Computed values

LaBiGeO5 (Cc) by HSE06 → calculated minimum vertical gap between the valence and conduction bands 3.85 eV
KHTeO3 (P21, monoclinic) by a learned potential, on a structure that the potential relaxed and DFT didn't → V_MLIP (MLIP-relaxed geometry, not DFT-relaxed) 16.28 Å³/atom, MLFF formation energy E_form of the MLFF-optimised structure without DFT re-optimisation -1.391 eV/atom, MLIP energy above competing phases (MLIP-relaxed structure, no DFT relaxation) 51 meV atom⁻¹
ZrDy5S8 (Immm, orthorhombic) by GGA-PBEsol → formation energy -2.06 eV/atom
LaTh2Sb3 (P-3m1) by r²SCAN → calculated band gap 0.00 eV
Au3Rb3As2 (R-3m, rhombohedral) by r2SCAN+rVV10 (remark: without LO-TO splitting) → highest phonon wavenumber at q = 0 (without LO–TO splitting) 223 cm^-1
Ru2SrP2 (I4/mmm, tetragonal) by r²SCAN → atomic volume 18.4 Å³/atom
MnMg2SbN (P4/mmm, tetragonal) by r²SCAN → net spin moment 0.00 μ_B/atom
Au2Se (R-3m, rhombohedral) by HSE06, on the structure from r2SCAN+rVV10, of the electrons alone, at long wavelengths → HSE06 birefringence 0.029, HSE06 refractive index 2.782
Al2CaSe4 (Fddd, orthorhombic) by r²SCAN → atomic volume 25.4 Å³/atom
YNb4TcRu4 (P4/m) by r2SCAN with the coupling to phonons → electronic heat capacity coefficient γ_el (r2SCAN functional) 24.70 mJ/(mol K²)
NaMgSb (P4/nmm) by r²SCAN (remark: without LO-TO splitting) → highest phonon wavenumber at q = 0 (without LO–TO splitting) 282 cm^-1
Bi2ZrAc3Sb3 (P63/mcm, hexagonal) by r2SCAN+rVV10 → mass density 9.07 g/cm^3, formation energy with respect to competing phases -29 meV atom⁻¹, E_coh per atom 4.61 eV/atom, electronic density of states at the Fermi level N(E_F) 0.33 per eV per atom
Ca3Li4Si2N6 (C2/m, monoclinic) by r²SCAN → electron density-of-states effective mass 1.10 mₑ, electron effective mass in the lightest direction 0.34 mₑ, largest principal value of the conduction-band effective mass tensor 3.08 mₑ, energy separation to the next conduction band at the CBM 1.60 eV, DOS effective mass m_d* for holes 2.03 mₑ, hole effective mass in the lightest direction 0.55 mₑ
CaN2 (I4/mmm) by r2SCAN+rVV10 → formation energy -0.72 eV/atom
AuPd2K3H7 (P4/mmm, tetragonal) by r2SCAN+rVV10 → atomic volume 12.6 Å³/atom
ordered Na0.5Li2.5Sb (R3m, rhombohedral) by r²SCAN → high-frequency relative permittivity 8.67, frequency of the softest optical mode at the Brillouin-zone center 59 cm^-1, maximum zone-center phonon frequency with LO-TO splitting 391 cm^-1, mean wavenumber of the polar vibrational modes 122 cm^-1
GaZnLi (P-6m2, hexagonal), wavelength: 300, thickness: 10 by PBEsol, from the optical spectrum → Drude plasma frequency 6.93 eV
NaCa3N (P3m1) by phonons alone in r2SCAN, at 300 K → mean free path of conduction electrons at 300 K with the r2SCAN meta-GGA 29.0 nm
Hf2Sc3Cs3S10 (Cm, monoclinic) by r2SCAN+rVV10 → formation energy -2.02 eV/atom
thallous fluoride-I by the Wannier-Mott model (on r2SCAN's masses and permittivity) → Wannier-Mott exciton binding energy 0.218 eV, effective Bohr radius of the Mott-Wannier exciton 8.1 Å
Zn5Sr (P6/mmm, hexagonal) by r²SCAN → atomic volume 18.2 Å³/atom [experimental value: Zn5Sr (Pnma): volume = 19.59 Å³/atom (diffraction)]
Lu2OSI2 (P21/m, monoclinic) by r2SCAN+D4 → formation energy -2.42 eV/atom
δ-uranyl oxide by r2SCAN+rVV10 → mass density 6.73 g/cm^3, formation energy with respect to competing phases 39 meV atom⁻¹, E_coh per atom 6.84 eV/atom [experimental value: density = 6.69 g/cm³ (δ, cubic)]
Sc3Ir (Pnma) by r2SCAN, from the Fermi surface → average plasma frequency 1.77 eV
BaIrIn2Pb2 (Pmma) by r²SCAN → formation energy -0.42 eV/atom
Li2BeH4 (lithium tetrahydroberyllate) (Fd-3m, cubic) by r2SCAN+D3 → formation energy -0.30 eV/atom
monoclinic lanthanum tantalate by HSE06 → calculated minimum vertical gap between the valence and conduction bands 5.17 eV, calculated band-gap energy (incl. SOC) 5.02 eV
BaSnF4 (barium tetrafluorostannate) (P4/nmm, tetragonal) by r2SCAN+rVV10 → frequency of the softest optical mode at the Brillouin-zone center 50 cm^-1, maximum zone-center phonon frequency with LO-TO splitting 460 cm^-1, lowest principal value of static ε_r 7.67
ZnMoTeO6 (P21212) by r2SCAN, static, by perturbation theory → powder average of the second-order non-linear coefficient d at zero frequency 5.07 pm/V, largest static nonlinear optical coefficient d for parallel polarisations 6.93 pm/V
Mo6HfNa8O24 (P21/c, monoclinic) by r²SCAN → atomic volume 14.8 Å³/atom
MnFe5Si2 (P4/mmm) by r²SCAN → largest site-resolved magnetic moment 2.75 μB, magnetization 0.00 T, magnitude of the spin polarization at the Fermi level 0.0 %, lowest energy among non-FM spin configurations, referenced to FM -25.7 meV per magnetic atom
InSrLiN2 (P2/m, monoclinic) by r²SCAN → electron effective mass in the lightest direction 0.15 mₑ, largest principal value of the conduction-band effective mass tensor 0.24 mₑ, electron density-of-states effective mass 0.17 mₑ, energy separation to the next conduction band at the CBM 1.92 eV, minimum CB to CB+1 separation ΔE_min around the CBM 1.84 eV, hole effective mass in the lightest direction 0.34 mₑ